Calculated properties

According to r²SCAN, the (1 1 0) surface plane of zinc tin antimonide (ZnSnSb₂) in I4̄2d (8.9 Å film) has a conduction band minimum below the vacuum level of 4.48 eV.

According to HSE06@PBE, wurtzite gallium(III) nitride (101̄0) in P6₃mc (13.9 Å film) has a conduction band minimum below the vacuum level of 3.87 eV. Experiment gives it an electron affinity of 4.06 eV ((10-10) face, scanning tunnelling spectroscopy in vacuum).

At the HSE06 level, a sheet of SnSb2Se2Te2 in R3m (2 layers) (remark: doubtful: the step to a band edge, which was taken from another method's bands, may not hold here) shows a conduction band minimum below the vacuum level of 5.06 eV.

According to GGA-PBE, the (0 0 1) surface plane of hafnium dioxide (HfO₂) in Pbca (15.3 Å film) has a conduction band minimum below the vacuum level of 3.44 eV. When HfO2 (phase not stated) is measured, the electron affinity is 2.7 eV.

According to GGA-PBE, ScInGa₂O₆ (101̄0) in P3̄m1 (8.6 Å film) has a conduction band minimum below the vacuum level of 4.49 eV.

At the GGA-PBEsol level, TaSi₃C₄ (112̄0) in P3m1 (6.3 Å film) shows a conduction band minimum below the vacuum level of 4.12 eV.

At the LDA level, ordered Cd₀.₂Hg₀.₈Te (112̄0) in R3m (9.2 Å film) shows a conduction band minimum below the vacuum level of 4.27 eV.

At the GGA-PBEsol level, a (010) film of CdHgZnTe3 (about 9 Å thick ({100} on the underlying tetragonal axes)) shows a conduction band minimum below the vacuum level of 4.04 eV.

According to GGA-PBEsol, a neutral tellurium-site vacancy (V(Te)) in a sheet of WSeTe (36-atom cell) (remark: doubtful) has a conduction band minimum below the vacuum level of 4.22 eV.

According to HSE06, a two-dimensional crystal of ScSbSe₂Te (remark: doubtful) has a conduction band minimum below the vacuum level of 4.61 eV.

At the GGA-PBE level, R8 germanium (112̄0) (12.3 Å film, hydrogen-capped) shows a conduction band minimum below the vacuum level of 3.87 eV.

According to r²SCAN, the (0001) surface of InCu3O2 in R-3m (6.5 Å film) has a conduction band minimum below the vacuum level of 3.76 eV.

At the GGA-PBE level, the (11-20) surface of VGe2Sb in R3m (3.6 Å film) shows a conduction band minimum below the vacuum level of 4.40 eV.

According to HSE06, a two-dimensional crystal of ordered InTe₀.₅Se₀.₅ in R3m (3 layers) (remark: doubtful) has a conduction band minimum below the vacuum level of 4.09 eV.

At the r2SCAN+rVV10 level, the (110) surface of NbP in I41md (8.2 Å film) shows a conduction band minimum below the vacuum level of 3.95 eV.

According to GGA-PBEsol, ordered InP₀.₅Sb₀.₅ (112̄0) in R3m (8.9 Å film) has a conduction band minimum below the vacuum level of 3.77 eV.

At the revPBE+D3(BJ) level, a sheet of BiSbTe3 in R-3m (3 layers) (remark: doubtful) shows a conduction band minimum below the vacuum level of 4.23 eV.

According to rev-vdW-DF2, a (001) slab of tin(II) selenide (SnSe) (about 12 Å thick, with S for the outermost Se) has a conduction band minimum below the vacuum level of 3.78 eV.

At the GGA-PBE level, ordered Si₀.₅Ge₀.₅O₂ (1 1 0) in I4₁md (4.3 Å film) shows a conduction band minimum below the vacuum level of 5.68 eV.

At the r2SCAN+D3(BJ) level, ilmenite-type potassium metaantimonate (101̄1) (4.5 Å film) shows a conduction band minimum below the vacuum level of 2.75 eV.

According to LDA, the (10-10) surface of wurtzite ZnO in P63mc (5.7 Å film) has a conduction band minimum below the vacuum level of 4.75 eV. When it is measured, the electron affinity is 4.6 eV ((10-10) face).

At the r²SCAN level, Al₃As₂Sb (112̄0) in P3m1 (10.3 Å film) shows a conduction band minimum below the vacuum level of 4.37 eV.

According to GGA-PBEsol, the (11-20) surface of BeMgO2 in P3m1 (6.1 Å film) has a conduction band minimum below the vacuum level of 2.19 eV.

At the PBE+D3(BJ) level, a two-dimensional crystal of Hf₃S₄Se₂ in Cm (2 layers) shows a conduction band minimum below the vacuum level of 5.13 eV.